Computed values

ilmenite-type ZnSiO3, +3.6% axial strain along [0001] at fixed cross-section by r2SCAN (remark: doubtful) => reciprocal of the direction-averaged inverse hole effective mass 1.809 m_0
C6H4F4I2N2 (P-1) by LDA (remark: doubtful) => reciprocal of the direction-averaged inverse hole effective mass 1.299 m_0
BaIn2O4 (R-3m, #166), lattice parameters set to BaBi2O4 values by r2SCAN+D4 (remark: doubtful) => reciprocal of the direction-averaged inverse hole effective mass 3.007 m_0
CdZn4S2Te3 (Cm, #8) by r2SCAN (remark: doubtful) => reciprocal of the direction-averaged inverse hole effective mass 0.267 m_0
C3H20N4Se10 (Fmm2, #42) by r2SCAN+rVV10 (remark: doubtful) => reciprocal of the direction-averaged inverse hole effective mass 3.771 m_0
Sr4Sn3O10 (I4/mmm, #139), ε_biax = +0.8% in the (100) plane by r2SCAN => reciprocal of the direction-averaged inverse hole effective mass 1.283 m_0, E_strain 1.562 meV atom⁻¹, average in-plane stress (tensile positive) 2.489 GPa
Hf3ZrO8 (I-42m, #121), ε_biax = +2% in the (001) plane by LAK (remark: doubtful) => reciprocal of the direction-averaged inverse hole effective mass 1.436 m_0
GdAlH6 (R-3m) by WC => reciprocal of the direction-averaged inverse hole effective mass 0.312 m_0, max. atomic spin moment m_s 6.919 Bohr magnetons
chalcopyrite CuGaS2 (I-42d, #122), -3% axial strain along [110] at fixed cross-section by r2SCAN => reciprocal of the direction-averaged inverse hole effective mass 0.483 m_0, stress along the uniaxial loading direction (positive for tension) -4.663 GPa; vs experiment: unstrained CuGaS2 (I-42d): hole mass 0.69 m_e (single crystal, Hall-effect analysis)
ScTaO4 (P21, #4) by rev-vdW-DF2 (remark: doubtful) => reciprocal of the direction-averaged inverse hole effective mass 2.892 m_0
hexagonal BaF2, pressurized to 16 GPa by PBEsol => reciprocal of the direction-averaged inverse hole effective mass 1.824 m_0, median energy of optical transitions 13.14 eV
TiNiCl6 (P-31m, #162) by r2SCAN+rVV10 (remark: doubtful) => reciprocal of the direction-averaged inverse hole effective mass 1.384 m_0
CaPtO3 (P6322, #182) by r2SCAN (remark: doubtful) => reciprocal of the direction-averaged inverse hole effective mass 2.368 m_0
SrAl2ZrO6 (R32, #155) by r2SCAN (remark: doubtful) => reciprocal of the direction-averaged inverse hole effective mass 1.744 m_0
LaCuO3 (Ama2, #40) by r2SCAN => reciprocal of the direction-averaged inverse hole effective mass 2.863 m_0
Si (C2/m, #12), ε_biax = +1.2% in the (010) plane by GFN1-xTB (tight binding) => reciprocal of the direction-averaged inverse hole effective mass 0.369 m_0, E_strain 3.012 meV atom⁻¹, average in-plane stress (tensile positive) 1.725 GPa; vs experiment: unstrained Si (Fd-3m): hole mass 0.49 m_e (300 K)